{"compound": "CO2", "space_group": "P42/mnm, No. 136", "system": "at 4.5 GPa", "method": "GLLB-SC", "calculated Eg (direct) [eV]": 2.937}
{"compound": "Mo5NbN6", "space_group": "P-3m1, No. 164", "method": "PET-OMat-S (machine-learned potential)", "mean atomic volume [Å³/atom]": 10.2}
{"compound": "BiFeO3", "space_group": "R3m", "method": "TPSS", "calculated band gap [eV]": 0.00}
{"compound": "NiIr2RuSi8", "space_group": "Cm, No. 8", "system": "on the lattice of RuCo2NiSi8", "method": "WC", "DOS within ~0.4 eV of EF [states/eV per atom]": 0.321}
{"compound": "CdY2Se4", "space_group": "Fd-3m, No. 227", "system": "at 2 GPa", "method": "RPBE", "calculated band gap [eV]": 0.60}
{"compound": "HfTiO4", "space_group": "I-4m2", "system": "+2.4% biaxial strain in the (001) plane", "method": "LDA", "remark": "without LO-TO splitting", "highest optical phonon frequency at Γ [cm-1]": 644}
{"compound": "Mo5TaN6", "space_group": "C2/m, No. 12", "system": "+2.4% uniaxial strain along [010], other dimensions held", "method": "PBE", "DOS within ~0.4 eV of EF [states/eV per atom]": 0.441}
{"compound": "ZnCdMg2O4", "space_group": "Pm, No. 6", "system": "-0.8% biaxial strain in the (001) plane", "method": "revPBE+D3(BJ)", "remark": "doubtful", "directionally averaged hole effective mass (harmonic mean) [m0]": 0.903}
{"compound": "InAgTe2", "space_group": "R3m, No. 160", "method": "PBE", "formation enthalpy [eV per atom]": -0.23, "observed": "InAgTe2 (I-42d): formation enthalpy -115.1 kJ/mol (powder, 298 K, solid-state EMF at 420-489 K)"}
{"compound": "AlGa3P4", "space_group": "Cm, No. 8", "method": "GFN1-xTB (tight binding)", "mean atomic volume [Å³/atom]": 22.2}
{"compound": "TiSnCa2O6", "space_group": "P4/mmm, No. 123", "method": "SevenNet-l3i5 (machine-learned potential)", "mean atomic volume [Å³/atom]": 12.6}
{"compound": "Ge2SiN4", "space_group": "Pm", "method": "PBEsol", "directionally averaged hole effective mass (harmonic mean) [m0]": 1.500}
{"compound": "MgGeN2", "space_group": "R3m, No. 160", "system": "+2% biaxial strain in the (0001) plane", "method": "LDA", "remark": "doubtful; without LO-TO splitting", "highest optical phonon frequency at Γ [cm-1]": 817}
{"compound": "Mo3WO12", "system": "free-standing 2D crystal", "method": "r2SCAN", "remark": "doubtful", "ionization potential [eV]": 8.94}
{"compound": "GeSiN2O", "space_group": "Cc, No. 9", "system": "-1.5% biaxial strain in the (010) plane", "method": "LDA", "electron effective mass [m0]": 0.48}
{"compound": "HgSO4", "space_group": "Pmn21, No. 31", "method": "PW91", "remark": "doubtful: it includes the strain energy of another functional's geometry", "formation enthalpy [eV per atom]": -1.06, "observed": "formation enthalpy -707.5 kJ/mol, or -1.222 eV/atom (298 K)"}